ZrRuSi (P-62m, no. 189), P = 12 GPa by GGA-PBEsol => volume 14.8 Å^3/atom [measured: ZrRuSi (P-62m) at ambient pressure: volume = 15.78 Å³/atom (diffraction)]
ordered MgSe0.5Te0.5 (R3m, no. 160) by GGA-PBEsol => volume 29.6 Å^3/atom
Ir2CoAl3 (C2/m, no. 12), under uniaxial strain of -1.2% in the [010] direction by GGA-PBEsol => volume 12.7 Å^3/atom
InGaAl4As6 (C222, no. 21), (001)-plane biaxial strain: -1.2% by PET-MAD-S 1.6+D3(BJ) (machine-learned potential) => volume 23.1 Å^3/atom